Simulation summary

Cd₄S₂SeTe [Cm] by Stillinger-Weber (force field) → wavenumber of the lowest-lying optical phonon at the Brillouin zone centre (negative if imaginary) 69.99 cm⁻¹
MnFe₂Ni₉ intermetallic [P3̄m1], (0001) plane strained biaxially by -0.75% by DFT (PBEsol) → (0001) out-of-plane strain 0.425 %
B2 CoAl [Pm-3m], +2.25% uniaxial strain along [001] by MEAM (force field) → volume 11.8 Å³/atom
cubic BaZrO₃ [Pm3̄m], ε_biax = +4.5% in the (001) plane, all other strains zero by MACE-MPA-0 (machine-learned potential) (remark: without LO-TO splitting) → highest optical phonon frequency at Γ 437 cm⁻¹; vs expt.: unstrained BaZrO3 (cubic perovskite, Pm-3m): highest zone-centre phonon 520 cm⁻¹ (ceramic, IR spectroscopy)